DFT results

r2SCAN+D3(BJ) predicts that trigonal In₂GaTeSe₂ in P3m1 (+1.6% strain along the [112̄0] axis, no transverse cell relaxation) has a calculated smallest direct gap of 0.436 eV.
HSE06 hybrid DFT predicts that tetragonal CaCu₂SiS₄ in I4̄2m (under uniaxial strain of +1.6% in the [100] direction) has a calculated smallest direct gap of 3.280 eV, a strain-induced change in total energy of 0.747 meV atom⁻¹ and a tension-positive uniaxial stress of 0.761 GPa.
HSE06 hybrid DFT gives tetragonal Mg₆ZnO₇ in I4/mmm a calculated smallest direct gap of 5.572 eV.
When MoO3 (orthorhombic alpha-MoO3, Pnma) is measured, the smallest direct gap is 3.2 eV (nanostructure, diffuse reflectance spectroscopy). HISS+SOC predicts that molybdenum(VI) oxide-II has a calculated smallest direct gap of 4.937 eV.
GW (G0W0 from HSE06) predicts that monoclinic SrGeAs₂O₈ in C2/m (with the lattice vectors of BaGeAs₂O₈) has a calculated smallest direct gap of 6.340 eV.
sX-LDA gives triclinic In₂AlGaSe₄ in P1 (+0.8% equibiaxial strain in (001)) a calculated smallest direct gap of 1.091 eV.
mTASK predicts that rhombohedral Zn₂Mg₂SeTe₃ in R3m (under uniaxial strain of +2% in the [112̄0] direction) has a calculated smallest direct gap of 2.986 eV.
HISS predicts that CaPdAs2O6 in R3 (remark: doubtful: the cell may not be fully relaxed) has a calculated smallest direct gap of 3.130 eV.
rVV10+SOC predicts that monoclinic SrAsH in P2₁/m ((010)-plane biaxial strain: +1.6%, cell clamped out of plane) has a calculated smallest direct gap of 0.621 eV.
PBEsol+D3(BJ) gives trigonal B₃PAsSb in P3m1 (under uniaxial strain of +1.6% in the [0001] direction) a calculated smallest direct gap of 1.537 eV.
revPBE0 gives monoclinic CdY₄Se₇ in Cm (with the lattice vectors of MgY₄Se₇) a calculated smallest direct gap of 2.604 eV.
In experiments on Cu2InGaSe2S2 (alloy, I-42d), the band gap is 1.56 eV (nanostructure, 295 K, optical absorption). SCAN+rVV10 predicts that orthorhombic Cu₂InGaSe₂S₂ in Fmm2 (under uniaxial strain of -2.25% in the [010] direction) has a calculated smallest direct gap of 0.326 eV.
HSE06 hybrid DFT gives orthorhombic GaAl₂SbAs₂ in Imm2 a calculated smallest direct gap of 1.724 eV.
MVS predicts that Mg2SSe in P3m1 has a calculated smallest direct gap of 4.132 eV.
r2SCAN meta-GGA gives tetragonal ordered Sc₀.₅Al₀.₅N in P4̄m2 ((001)-plane biaxial strain: +2%, cell clamped out of plane) a calculated smallest direct gap of 3.306 eV.
HSE06 hybrid DFT gives tetragonal BSi₂As in I4̄2d (+1.5% equibiaxial strain in (001)) a calculated smallest direct gap of 0.630 eV, a strain-induced change in total energy of 5.249 meV atom⁻¹ and a mean in-plane stress σ∥ (positive = tensile) of 3.432 GPa.
LDA (VWN) gives cubic double perovskite strontium aluminum niobate (under uniaxial strain of +4.5% in the [111] direction) a calculated smallest direct gap of 2.808 eV.
r2SCAN meta-GGA gives Cd4SeTe3 in Pm (-1% biaxial strain in the (001) plane) a calculated smallest direct gap of 0.930 eV.
optB88-vdW gives TiSnPtS6 in P3m1 a calculated smallest direct gap of 0.373 eV.
In experiments on unstrained LaAlO3 (perovskite, R-3c), the band gap is 5.6 eV. HSE06 hybrid DFT gives orthorhombic LaAlO₃ (LAO) in Imma (with the lattice vectors of YAlO₃) a calculated smallest direct gap of 5.232 eV.
When unstrained SnSe (Pnma) is measured, the smallest direct gap is 1.3 eV. evGW@r2SCAN predicts that alpha-tin monoselenide (under uniaxial strain of +0.8% in the [100] direction) has a calculated smallest direct gap of 1.397 eV.
r2SCAN meta-GGA predicts that CaSr2As2 in P-3m1 has a calculated smallest direct gap of 1.127 eV.
HSE06 hybrid DFT gives GaAlSb2 in Pmc21 a calculated smallest direct gap of 1.097 eV and a harmonic average of the effective mass of holes over crystal directions of 0.170 mₑ.
SCAN0 gives half-Heusler ZrPdSn ((111)-plane biaxial strain: +2%, cell clamped out of plane) a calculated smallest direct gap of 2.323 eV, a strain-induced change in total energy of 16.82 meV atom⁻¹ and a mean in-plane stress σ∥ (positive = tensile) of 6.117 GPa.
GW (G0W0 from r2SCAN) predicts that rhombohedral CsRhSe₂ in R3m has a calculated smallest direct gap of 1.749 eV.
PBE0 gives Be2GeSiP4 in I-4 a calculated smallest direct gap of 2.590 eV.
GFN1-xTB (tight binding) predicts that orthorhombic Si₅C in Imm2 (under an applied pressure of 1.5 GPa) (remark: doubtful: the gap is so narrow that the bands may be crossed or inverted) has a calculated smallest direct gap of 0.143 eV.
DFT (PBEsol) gives rhombohedral LiFe₂IO₆ in R3 a calculated smallest direct gap of 0.741 eV.
PBEsol+D3(BJ) predicts that Ba4CaTe5 in I4/mmm (+0.8% biaxial strain in the (110) plane) has a calculated smallest direct gap of 1.471 eV.
r2SCAN meta-GGA predicts that orthorhombic Mn₂SnSe₄ in Cmmm (remark: doubtful: the gap is so narrow that the bands may be crossed or inverted) has a calculated smallest direct gap of 0.625 eV.
HSE06 hybrid DFT gives monoclinic SrLi₂GeS₂Se₂ in C2 a calculated smallest direct gap of 2.618 eV and a harmonic average of the effective mass of holes over crystal directions of 0.729 mₑ.
As measured, GaSe (P63mc) has a band gap of 2.3 eV (film, 3 layers, 77 K, scanning tunnelling spectroscopy). vdW-DF-cx gives 4H-gallium selenide (under uniaxial strain of -1% in the [11̄00] direction) a calculated smallest direct gap of 0.994 eV.